Simulation summary

the (10-10) MgHf2Pt4Zn surface (R-3m, rhombohedral) (slab thickness = 3.9 Å) was studied in r²SCAN, where its computed band gap equals 0.0 eV.
Within HISS, the (010) ScIn3S6 surface (P21/m, monoclinic) (slab thickness = 3.8 Å) is found to have a VBM depth below vacuum of 7.5 eV.
Ti6In2N (P-3m1, trigonal) was studied in PET-OMat-S (machine-learned potential) (remark: doubtful: the cell is unstable against strain in DFT), where its elastic constant C44 equals 56.91 GPa, its Poisson's ratio from the Hill-averaged bulk and shear moduli equals 0.285, its aggregate compressional wave velocity VP equals 5.675 km/s, its speed of sound (shear waves, polycrystal) equals 3.110 km/s and its Debye temperature from elastic constants equals 406.5 K.
the (010) CaP4 surface (P21/c, monoclinic) (slab thickness = 7.7 Å) was studied in HISS, where its computed direct band gap equals 1.557 eV.
A neutral scandium vacancy defect in RbScTe2 (P63/mmc, hexagonal) (32-atom supercell, elemental reference states) was studied in PBEsol, where its energy of formation equals 5.5 eV.
Within HSE06, Au substituting for Co in Co2ZrSi2 (I4/mmm) (1 in 10) is found to have a mean density of states in a window of roughly ±0.4 eV centred on EF of 0.320 states/eV per atom.
Within HSE12, V8MoW3Ni4 (I4/mmm, tetragonal) (remark: doubtful: the cells may be in different spin or electronic states, so their differences needn't come from the stated change) is found to have a volume of 13 Å³ per atom.
Within PET-OMAD-S (machine-learned potential), a lithium dopant on a gold site in NbAu2 (Cmcm, orthorhombic) (substitution level 1/24) is found to have a substitutional energy of 0.2 eV.
Within LDA, a copper dopant on a nickel site in SrNi2Ge (P63/mmc, hexagonal) (substitution level 1/16) (remark: doubtful: it includes the strain energy of another functional's geometry) is found to have a substitutional energy of 0.3 eV.
CuAgHPS4 (P1, triclinic) was studied in PBEsol (remark: doubtful), where its hole eff. mass (directional harmonic avg.) equals 1.310 mₑ.
IrCo4 (I4/m, tetragonal) was studied in PBEsol, where its ΔHf equals 0.0 eV/atom.
Au2CuSn4 (C2/m) was studied in rev-vdW-DF2, where its mean density of states in a window of roughly ±0.2 eV centred on EF equals 0.337 states/eV per atom.
Within r²SCAN, a phosphorus dopant on a nitrogen site (next to 2 Ga and 2 In) in ordered In0.25Ga0.75N (Pmm2, orthorhombic) (substitution level 1/16) is found to have a unit-cell parameter a of 3.286 Å, a unit-cell parameter b of 6.674 Å, a unit-cell parameter c of 4.658 Å, an average distance from the dopant site to its 4 nearest neighbors of 2.310 Å and a change in average atomic volume of 3.597 %.
Within HSE06, Sc6Sn2N (Fm-3m, cubic) (remark: doubtful: it includes the strain energy of another functional's geometry) is found to have a ΔHf of -0.9 eV/atom.
Within SCAN+rVV10, the (111) Rb2PdI6 surface (Fm-3m, cubic) (slab thickness = 6.4 Å) is found to have an electron affinity χ of 5.1 eV.
A neutral potassium vacancy defect in KC2N2I (C2/m, monoclinic) (periodic cell with 24 atoms) was studied in AM05 (remark: doubtful: the moment doesn't fit the electron count, so bands are partly filled on this k-mesh), where its computed largest energy gap near the Fermi level equals 4.908 eV and its computed E_gap (HOMO-LUMO) equals 0.000 eV.
A sodium dopant on a germanium site in alpha-PbO2-type GeO2 (Pbcn, orthorhombic) (substitution level 1/16) was studied in r²SCAN, where its computed largest energy gap near the Fermi level equals 1.897 eV and its computed E_gap (HOMO-LUMO) equals 0.235 eV. When undoped GeO2 (rutile, P42/mnm) is measured, the band gap is 4.6 eV (single crystal, spectroscopic ellipsometry).
A palladium dopant on a nickel site in D019 Ni3In (substitution level 1/18) was studied in r2SCAN+rVV10 (remark: doubtful), where its net spin magnetisation per cell equals 4.732 μB.
D019 Ti3Al was studied in LAK, where its computed band gap equals 0.0 eV. Experimentally, it has a band gap of 0 eV (metallic, no gap).
Ta5Pd (Cmmm, orthorhombic) was studied in EAM (force field) (remark: without LO-TO splitting), where its highest-frequency Γ mode without LO–TO splitting equals 174 cm-1.
MgZn2Cd3S2Se4 (Cm, monoclinic) was studied in HSE06, where its ΔHf equals -0.9 eV/atom.
Within r²SCAN, CaCuO2 (P4/mmm) is found to have an elastic constant C33 of 200.0 GPa, an elastic constant C44 of 42.15 GPa, a Poisson's ratio from the Hill-averaged bulk and shear moduli of 0.270, an aggregate compressional wave velocity VP of 7.034 km/s, a speed of sound (shear waves, polycrystal) of 3.949 km/s and a Debye temperature from elastic constants of 576.1 K.
Co2PdNi (P-6m2) was studied in PBEsol, where its elastic constant C12 equals 167.9 GPa, its elastic constant C13 equals 129.6 GPa, its elastic constant C33 equals 398.5 GPa, its elastic constant C44 equals 85.53 GPa, its maximum local spin moment equals 1.826 μB and its Poisson's ratio from the Hill-averaged bulk and shear moduli equals 0.302.
S substituting for O in zircon-type ScVO4 (I41/amd) (1 in 24) was studied in DD-r2SCANH, where its computed largest energy gap near the Fermi level equals 3.902 eV and its computed E_gap (HOMO-LUMO) equals 3.902 eV. Experimentally, undoped ScVO4 (I41/amd) has an optical gap of 3.49 eV (77 K, lowest band of the luminescence excitation spectrum).